DFT results

| formula | symmetry | method | atomic volume [Å³ per atom] | experimental value |
|---|---|---|---|---|
| CaF2-type FeSi2 | - | DFT-PBEsol | 12.8 | FeSi2 (P4/mmm): volume 12.88 Å³/atom (diffraction) |
| tetragonal In4CuNi | P4/mmm, tetragonal | LAK | 21.6 | - |